{"formula": "Au3Cu5", "sg": "Cmmm", "case": "(001) in-plane biaxial strain of +2.4%, no out-of-plane cell relaxation", "xc": "EAM (force field)", "lowest optical phonon at the zone centre (negative if imaginary) [cm⁻¹]": 64.33}
{"formula": "D022 TaNi3", "sg": "I4/mmm", "xc": "N12", "formation energy [eV per atom]": -0.36}
{"formula": "CdZn3Se3Te", "sg": "P3m1", "case": "+1.5% uniaxial strain along [11-20], other dimensions held", "xc": "optPBE-vdW", "lowest optical phonon at the zone centre (negative if imaginary) [cm⁻¹]": 26.70}
{"formula": "Hf3FeRh2", "sg": "P4/mmm", "xc": "DFT (r2SCAN)", "remark": "without LO-TO splitting", "highest zone-center phonon [cm⁻¹]": 201}
{"formula": "VPd", "sg": "P4/mmm", "xc": "hybrid DFT (HSE06)", "elastic Debye temperature [K]": 451.3}
{"formula": "ordered Hf0.25Zr0.75Pd2", "sg": "Immm", "xc": "PET-OMAD-S (machine-learned potential)", "volume [Å³ per atom]": 16.7}
{"formula": "InTaO4", "sg": "C2/m", "xc": "DFT (r2SCAN)", "static dielectric constant": 14.4}
{"formula": "LaScCu2O2Te2", "sg": "P4mm", "xc": "DFT (PBEsol)", "calculated band gap [eV]": 0.35}
{"formula": "ordered K3AuI0.5Br1.5", "sg": "C2", "xc": "PET-MAD-S 1.6 (machine-learned potential)", "volume [Å³ per atom]": 37.8}
{"formula": "BeCdSeTe", "sg": "Pmm2", "case": "+1.5% [001] uniaxial strain", "xc": "DFT (r2SCAN)", "lattice constant a [Å]": 4.033, "lattice constant b [Å]": 4.118, "lattice constant c [Å]": 6.157, "density [g/cm³]": 5.327, "mean distance to the nearest neighbour [Å]": 2.449, "shortest distance from Te to its first shell of neighbours [Å]": 2.469}
{"formula": "ordered Sc0.2Al0.8N", "sg": "I-4m2", "xc": "DFT (PBEsol)", "electron effective mass [electron masses]": 0.45}
{"formula": "ZrMo2SiC4", "sg": "P3m1", "case": "under biaxial strain of +0.5% in the (10-10) plane", "xc": "DFT (r2SCAN)", "calculated band gap [eV]": 0.00}
{"formula": "InAl2Ga3N6", "sg": "P1", "xc": "optB88-vdW", "remark": "doubtful: it includes the strain energy of another functional's geometry", "formation energy [eV per atom]": -0.87}
{"formula": "In2As", "sg": "P63/mmc", "xc": "TM", "remark": "doubtful", "density of states within about 0.2 eV of the Fermi level [states/eV per atom]": 0.325}
{"formula": "WN2", "sg": "P-6m2", "case": "-2.4% biaxial strain in the (10-10) plane", "xc": "WC", "volume [Å³ per atom]": 9.2, "measured": "unstrained WN2 (R-3m): volume = 13.18 Å³/atom (diffraction)"}
{"formula": "ordered CaMg0.5Cd0.5O2", "sg": "Cmmm", "xc": "DFT (r2SCAN)", "density [g/cm³]": 4.669, "mean distance to the nearest neighbour [Å]": 2.269, "lattice constant a [Å]": 6.584, "lattice constant b [Å]": 9.261, "lattice constant c [Å]": 3.277, "mean distance from Mg to its 6 nearest neighbours [Å]": 2.229}
{"formula": "HfPbO4", "sg": "Cmmm", "xc": "DFT (r2SCAN)", "remark": "without LO-TO splitting", "highest zone-center phonon [cm⁻¹]": 726}
{"formula": "Ta2W2Ru", "sg": "P-1", "xc": "hybrid DFT (HSE06)", "volume [Å³ per atom]": 16.1}
{"formula": "IrPt2Ag", "sg": "Pmmm", "case": "on the lattice of IrPt2Cu", "xc": "DFT (PBEsol)", "remark": "without LO-TO splitting", "highest zone-center phonon [cm⁻¹]": 242}
{"formula": "Ga2B2As3Sb", "sg": "R3m", "xc": "MACE-MPA-0 (machine-learned potential)", "lowest optical phonon at the zone centre (negative if imaginary) [cm⁻¹]": 50.53}
{"formula": "copper selenite (CuSeO3)", "sg": "P-1", "xc": "rVV10", "remark": "not the ground state", "largest spin moment on one atom [μB]": 0.594, "measured": "CuSeO3 (P21/c): ordered moment = 0.73 μB (for Cu, the larger of two copper sites' moments, at 1.5 K, by neutron diffraction, on a powder and a single crystal)"}
{"formula": "NbAu5", "sg": "Cmmm", "case": "-2.4% [001] uniaxial strain", "xc": "hybrid DFT (HSE06)", "calculated band gap [eV]": 0.00}
{"formula": "La2GaFeO6", "sg": "R-3", "xc": "DFT (PBEsol)", "remark": "not the ground state", "formation energy [eV per atom]": -2.58}
{"formula": "ordered Al0.25Ga0.75P0.25As0.5Sb0.25", "sg": "P1", "xc": "DFT (PBEsol)", "formation energy [eV per atom]": -0.29}